{"formula": "cubic BaTiO3", "sg": "Pm-3m", "xc": "r2SCAN+rVV10", "volume [Å³/atom]": 12.6, "measured": "volume = 13.61 Å³/atom (diffraction)"}
{"formula": "Na2Zn2SiSe", "sg": "P4mm", "xc": "PET-OMAD-S (machine-learned potential)", "volume [Å³/atom]": 20.4}
{"formula": "Rb2PbMgBr6", "sg": "P4/mmm", "case": "under an applied pressure of 1.5 GPa", "xc": "GGA-PBE", "volume [Å³/atom]": 35.2}
{"formula": "MoGa2", "sg": "P63/mmc", "xc": "r²SCAN", "volume [Å³/atom]": 16.6}
{"formula": "stannite Cu2HgSnSe4", "sg": "I-42m", "xc": "rSCAN", "volume [Å³/atom]": 24.7, "measured": "volume = 24.25 Å³/atom (diffraction)"}
{"formula": "Mn3PtO", "sg": "P-4m2", "case": "-0.8% uniaxial strain along [110]", "xc": "MACE-MPA-0 (machine-learned potential)", "volume [Å³/atom]": 15.3}
{"formula": "NaSr2LaTi4O12", "sg": "P-42m", "case": "(001)-plane biaxial strain: -0.8%", "xc": "PET-OMat-S (machine-learned potential)", "volume [Å³/atom]": 11.9}
{"formula": "Co2PtPd", "sg": "Pmmm", "case": "spin polarization neglected", "xc": "r²SCAN", "volume [Å³/atom]": 12.7}
{"formula": "alpha-lithium aluminium oxide", "xc": "vdW-DF-C09", "volume [Å³/atom]": 8.2, "measured": "LiAlO2 (P41212): volume = 10.52 Å³/atom (diffraction)"}
{"formula": "Al2NP", "sg": "P3m1", "xc": "GGA-PBEsol", "volume [Å³/atom]": 14.9}
{"formula": "CsScBr2Cl", "sg": "P4/mmm", "case": "(110)-plane biaxial strain: +0.75%", "xc": "rev-vdW-DF2", "volume [Å³/atom]": 30.1}
{"formula": "ordered Mg0.5Zn0.5O", "sg": "P3m1", "case": "ordered P3m1 structure with 17% unlike-atom pairs", "xc": "MACE-MPA-0 (machine-learned potential)", "volume [Å³/atom]": 12.3}
{"formula": "In2Ga2P3Bi", "sg": "Cm", "xc": "PET-OMat-S (machine-learned potential)", "volume [Å³/atom]": 26.4}
{"formula": "CuPt-ordered InAlP2", "sg": "R3m", "xc": "GGA-PBE", "volume [Å³/atom]": 23.5}
{"formula": "HfMoN2", "sg": "P-6m2", "xc": "r²SCAN", "volume [Å³/atom]": 12.6}
{"formula": "GaAlO3", "sg": "R3m", "xc": "GGA-PBE", "volume [Å³/atom]": 9.9}
{"formula": "CuZn2O3", "sg": "P3m1", "xc": "GGA-PBEsol", "volume [Å³/atom]": 11.6}
{"formula": "SiSbI", "sg": "P3m1", "xc": "rev-vdW-DF2", "volume [Å³/atom]": 28.8}
{"formula": "ordered PtGe0.5Si0.5", "sg": "Pmc21", "xc": "GGA-PBEsol", "volume [Å³/atom]": 15.6}
{"formula": "niobium monophosphide", "sg": "I41md", "xc": "PET-MAD-S 1.6 (machine-learned potential)", "volume [Å³/atom]": 16.0}
{"formula": "SnSi6Ge7", "sg": "R3", "case": "(0001)-plane biaxial strain: +1.6%", "xc": "GFN1-xTB (tight binding)", "volume [Å³/atom]": 24.2}
{"formula": "NaAgSe", "sg": "P4/nmm", "case": "(001)-plane biaxial strain: +1.5%", "xc": "PBE+D3(BJ)", "volume [Å³/atom]": 21.2}
{"formula": "Sr3Si2P4", "sg": "C2/c", "xc": "SevenNet-l3i5 (machine-learned potential)", "volume [Å³/atom]": 25.2}
{"formula": "AlB2-type lutetium diboride", "sg": "P6/mmm", "case": "(0001)-plane biaxial strain: -1.5%", "xc": "r²SCAN", "volume [Å³/atom]": 10.9, "measured": "unstrained LuB2 (P6/mmm): volume = 11.26 Å³/atom (diffraction)"}